First-principles data

Calculations on Pb2NbZrO6 (Fm-3m) (+1.5% uniaxial strain along [110]) with DFT-PBE yield a density of 8.122 g cm⁻³, a nearest-neighbor distance averaged over all atoms of 2.199 Å, a minimum distance from Nb to its nearest neighbors of 2.020 Å, a longest Nb–neighbour distance in the first coordination sphere of 2.031 Å and a mean strain normal to the load axis of -0.578 %.
With PET-OMat-S+D3(BJ) (machine-learned potential), we obtain for beta-GaSe (P63/mmc) (+1.6% biaxial strain in the (0001) plane, other dimensions held) (remark: without LO-TO splitting) a highest phonon wavenumber at q = 0 (without LO–TO splitting) of 293 cm-1. In the lab, unstrained GaSe (hexagonal layered (beta), P63/mmc) shows a highest zone-centre phonon of 306.4 cm⁻¹ (single crystal, Raman scattering).
Calculations on ordered ZrSi0.75Ge0.25 (P2/m) with DFT-PBEsol yield a density of states N(E) averaged over approximately E_F ± 0.2 eV of 0.426 states/eV per atom.
Calculations on Hf2ZrMoN4 (P3m1) (-1% biaxial strain in the (0001) plane) with PET-OMat-S (machine-learned potential) yield an energy difference ΔE with respect to the unstrained lattice of 2.660 meV atom⁻¹ and a ⟨σ_∥⟩ (tension positive) of -3.676 GPa.
Calculations on NiPt7 (P2/m) (-1% (001) biaxial strain) with DFT-PBEsol yield a net spin moment of 0.19 μB/atom.
Calculations on Sm-type Li with DFT-PBE yield a density of states N(E) averaged over approximately E_F ± 0.2 eV of 0.495 states/eV per atom, a Fermi-surface average of v_F of 7.733 10⁵ m/s, a direction-averaged Drude plasma frequency of 6.508 eV, an in-plane Drude plasma frequency of 6.499 eV, an intraband plasma energy for polarisation parallel to the c axis of 6.526 eV and a ⟨ρλ⟩ (orientational average) of 9.626 10⁻¹⁶ Ω m². As measured, Li (Im-3m) has a plasma energy of 6.4 eV (by fitting optical data).
Calculations on AlScLa2O6 (R-3) (uniaxially strained by -0.5% along [1-100]) with DFT-PBEsol yield a volume of 11.9 Å^3/atom.
With WC, we obtain for Mo2WGeSi5 (Cm) (uniaxially strained by -3.6% along [010], zero transverse strain) a density of states N(E) averaged over approximately E_F ± 0.2 eV of 0.096 states/eV per atom.
Calculations on MoSTe (Cm) (+1.5% uniaxial strain along [001]) with DFT (LDA) yield an energy difference ΔE with respect to the unstrained lattice of 2.055 meV atom⁻¹ and a uniaxial normal stress (compression negative) of 2.042 GPa.
Calculations on half-Heusler LiMgP (F-43m) with revPBE yield a volume of 18.5 Å^3/atom.
With DFT-PBEsol, we obtain for ordered Mg0.75Zn0.25O (Cmmm) (+2.4% (001) biaxial strain) an energy difference ΔE with respect to the unstrained lattice of 11.36 meV atom⁻¹ and a ⟨σ_∥⟩ (tension positive) of 8.140 GPa.
With DFT-PBE, we obtain for RuTiTe (F-43m) (+4.5% (111) biaxial strain) a calculated band gap E_g of 0.50 eV.
With DFT (r2SCAN), we obtain for Au2CuSn3 (Cm) (-1% biaxial strain in the (010) plane) an a of 12.98 Å, a unit-cell parameter b of 4.364 Å, a length of lattice vector c of 9.062 Å, a density of 10.53 g cm⁻³, a nearest-neighbor distance averaged over all atoms of 2.683 Å and a minimum distance from Au to its nearest neighbors of 2.606 Å.
With DFT-PBEsol, we obtain for In2AlP2As (P3m1) (remark: without LO-TO splitting) a highest phonon wavenumber at q = 0 (without LO–TO splitting) of 418 cm-1.
With PET-OMat-S (machine-learned potential), we obtain for ordered CdS0.5Se0.5 (P-4m2) (-3% (001) biaxial strain) a lowest Γ-point phonon frequency excluding acoustic modes (imaginary reported as negative) of 45.04 cm-1.
With MS2, we obtain for Zr4Al2CN (P-3m1) a density of states N(E) averaged over approximately E_F ± 0.2 eV of 0.355 states/eV per atom.
Calculations on paraelectric TaLiO3 (+1.5% (0001) biaxial strain) with DFT (r2SCAN) (remark: doubtful) yield an average electron effective mass of 0.64 m_e.
Calculations on Ga12Th (Fm-3m) with DFT-PBEsol yield an E_f of 0.08 eV atom⁻¹.
Calculations on SnO2 (C2/c) with DFT-PBEsol yield a calculated band gap E_g of 1.20 eV. When SnO2 (rutile, P42/mnm) is measured, the band gap is 3.7 eV (0 K).
With DFT (LDA), we obtain for Nb2Cr2C3Si (P3m1) (-1% (0001) biaxial strain) a density of states N(E) averaged over approximately E_F ± 0.4 eV of 0.736 states/eV per atom, a DOS spin polarization near E_F of 13.76 %, a maximum atom-resolved spin moment of 1.010 μB, an energy difference ΔE with respect to the unstrained lattice of 2.800 meV atom⁻¹ and a ⟨σ_∥⟩ (tension positive) of -3.972 GPa.
Calculations on In8SeSTe6 (Cmm2) (+1.5% uniaxial strain along [010]) with DFT-PBE yield an energy difference ΔE with respect to the unstrained lattice of 0.556 meV atom⁻¹ and a uniaxial normal stress (compression negative) of 0.389 GPa.
With DFT (r2SCAN), we obtain for MgCdGeSiO6 (R3) (+1.5% biaxial strain in the (0001) plane) an average electron effective mass of 0.31 m_e.
Calculations on PtZrSi (F-43m) with hybrid DFT (HSE06) yield a calculated band gap E_g of 1.74 eV.
With MACE-MPA-0 (machine-learned potential), we obtain for AlGa2GdO6 (R3) an E_f of -2.61 eV atom⁻¹.